Calculated properties

- PbTe (lead(II) telluride), film, in (010) orientation,, ~8 Å thick, outermost Te replaced by Se: WC electron affinity χ 4.36 eV
- thortveitite-type magnesium pyroarsenate, (110) surface plane, 10.2 Å thick: DFT (PBEsol) electron affinity χ 4.38 eV
- LiOH (lithium hydroxide) (No. 129), nanosheet, 4-layer-thick film: HSE06@PBE electron affinity χ 0.83 eV
- ordered Ga0.5Al0.5Bi (No. 156), (11-20) surface plane, 6.7 Å thick: r2SCAN meta-GGA electron affinity χ 4.28 eV
- Sb2Cl3I3 (P31m), sheet, 2 layers: DFT-LDA (remark: doubtful) electron affinity χ 5.21 eV
- ilmenite CdTiO3 (R-3), (10-11) surface, 4.3 Å film: revPBE electron affinity χ 2.94 eV
- zinc blende gallium antimonide, (110) surface plane, 4.3 Å thick: WC electron affinity χ 3.87 eV [observed: electron affinity = 4.06 eV (single crystal, (110) face, photoelectric threshold minus gap)]
- B4 zinc(II) oxide, (11-20) surface plane, 9.9 Å thick: DFT (PBEsol) electron affinity χ 4.98 eV [observed: electron affinity = 4.38 eV ((11-20) face)]
- CsInI2 (No. 164), (10-10) surface plane, 4.5 Å thick: r2SCAN meta-GGA electron affinity χ 2.73 eV
- ordered Sr0.5Ca0.5O (No. 187), (11-20) surface plane, 8.5 Å thick: HSE06+D3(BJ) electron affinity χ 1.26 eV
- LuCrO3 (Pnma), (100) surface, 11.0 Å film: DFT (PBEsol) (remark: not the ground state) electron affinity χ 3.59 eV
- paraguanajuatite (bismuth triselenide), nanosheet, 2-layer-thick film: r2SCAN+rVV10 electron affinity χ 5.07 eV
- chalcopyrite cadmium germanium arsenide, (110) surface plane, 8.6 Å thick: r2SCAN meta-GGA electron affinity χ 4.41 eV
- ordered Mg0.75Zn0.25O (No. 123), (110) surface plane, 4.2 Å thick: HSEsol electron affinity χ 1.99 eV
- GaAlNP (P3m1), (11-20) surface, 8.7 Å film: HSE03 electron affinity χ 3.95 eV
- AgCuF4 (No. 14), (001) surface plane, 5.7 Å thick: DFT-LDA electron affinity χ 7.44 eV
- Ga3PAs2 (No. 31), (100) surface plane, 7.9 Å thick: PBEsol+D3(BJ) electron affinity χ 3.96 eV
- cotunnite-type barium hydride, (010) surface plane, 6.2 Å thick: optB88-vdW electron affinity χ 1.33 eV
- OsSe2 (Pa-3), (001) surface, 5.9 Å film: r2SCAN meta-GGA electron affinity χ 4.57 eV
- CdTeMoO6 (No. 113), nanosheet, 1 monolayer: DFT (PBE) electron affinity χ 4.79 eV
- ordered GeS0.5Te0.5 (No. 8), (010) surface plane, 4.0 Å thick: HSE06@PBE electron affinity χ 3.66 eV
- ordered Na2S0.5Se0.5 (No. 123), (101) surface plane, 7.7 Å thick: DFT (PBEsol) electron affinity χ 1.81 eV
- WMoTe2S2, sheet: DFT (PBEsol) electron affinity χ 3.73 eV
- zinc blende silicon carbide, (110) surface plane, 10.8 Å film with H-terminated surfaces: r2SCAN meta-GGA electron affinity χ 3.11 eV